First-principles data

CsK2RbAu2P2 (#6), biaxial ε_∥ = +2%, (001) plane | r²SCAN+D3(BJ) | computed smallest direct gap 1.213 eV
CdAlSbSe (#160), at the lattice parameters of CdAlSbS | r²SCAN+D3(BJ) | computed smallest direct gap 1.082 eV
Ca3Sb2S4Te2 (R-3m), -1.5% biaxial strain in the (0001) plane | HSE06+D3(BJ) | computed smallest direct gap 1.560 eV | energy relative to the unstrained cell 3.847 meV/atom | mean in-plane stress, positive in tension -1.687 GPa
Au2SiS3 (#36), at the lattice parameters of Ag2SiS3 | HSE06 | computed smallest direct gap 2.336 eV
LuAu2GaS4 (I-4) | HSE06 | computed smallest direct gap 1.786 eV
CdAlAsS (#160) | TASK | computed smallest direct gap 2.701 eV
Al7As2Sb5 (R3m), +2% uniaxial strain along [11-20], other dimensions held | HSE06 | computed smallest direct gap 0.971 eV | energy relative to the unstrained cell 3.737 meV/atom | uniaxial stress, positive in tension 2.145 GPa
CsAu2RhCl6 (#148), under an applied pressure of 6 GPa | N12-SX | computed smallest direct gap 2.805 eV
B2PAs (#122) | GFN1-xTB (tight binding) | computed smallest direct gap 1.615 eV
CdMg4S4Se (#119), biaxial ε_∥ = -4.5%, (110) plane | DD-r²SCANH | computed smallest direct gap 4.549 eV
Cd2Zn2STe3 (Pmm2) | r²SCAN+SOC | computed smallest direct gap 0.968 eV
Cu2SnCl6 (R-3) | LDA | computed smallest direct gap 0.761 eV
BaSr3Cu4Sb4 (#12) | HSE06 (remark: doubtful) | computed smallest direct gap 0.470 eV
CaV2O6 (#12) | TPSSh | computed smallest direct gap 3.919 eV
Cs4ZnP2 (#166), biaxial ε_∥ = -1.6%, (0001) plane | r2SCAN | computed smallest direct gap 1.552 eV
Y2H2O2SeS (#6) | PBEsol | computed smallest direct gap 2.627 eV
SrHN (#63) | optB88-vdW | computed smallest direct gap 1.221 eV
Cu2SnBr6 (#148), under an applied pressure of 8 GPa | rVV10 (remark: doubtful: the gap is so narrow that the bands may be crossed or inverted) | computed smallest direct gap 0.197 eV
Au3TaSSe3 (R3m) | DD-PBE0 | computed smallest direct gap 1.773 eV
Na2CdZn3AlGaTe8 (#1) | HSE06 | computed smallest direct gap 2.158 eV
open-framework Si (Si24), biaxial ε_∥ = +1%, (010) plane | r2SCAN | computed smallest direct gap 0.774 eV [experiment: unstrained Si (Cmcm): smallest direct gap 1.51 eV (single crystal, optical absorption)]
GaBr2I (P63/mmc), -0.5% biaxial strain in the (11-20) plane | HSE06 | computed smallest direct gap 2.051 eV
BaO3 (#41) | PBE0+SOC | computed smallest direct gap 5.222 eV | shear modulus (Hill average) 15.87 GPa | Young's modulus (Hill average) 43.00 GPa | Poisson's ratio (Hill average) 0.355 | longitudinal speed of sound in a polycrystal 3.944 km/s | transverse speed of sound in a polycrystal 1.871 km/s
B3PAsSb (Imm2), at 3 GPa | WC | computed smallest direct gap 0.477 eV
InAl3As2Sb2 (R3m) | PBEsol | computed smallest direct gap 0.383 eV
InBAl3N5 (#160) | PBE0 | computed smallest direct gap 3.003 eV
BaCaAg2Te2F2 (#99) | DD-RSH-CAM | computed smallest direct gap 2.669 eV
Sr3PBr3 (#221) | r2SCAN | computed smallest direct gap 1.861 eV
Zn4SSe3 (#156), biaxial ε_∥ = -1.5%, (0001) plane | RS-DDH | computed smallest direct gap 2.656 eV
ferroelectric LiNbO3 | HSE06 | computed smallest direct gap 5.154 eV [experiment: smallest direct gap 3.8 eV (single crystal, optical absorption)]
BiPSe3 (#160), under an applied pressure of 3 GPa | Hartree-Fock | computed smallest direct gap 4.722 eV
Na2CdO2 (#139) | HSE06 | computed smallest direct gap 2.704 eV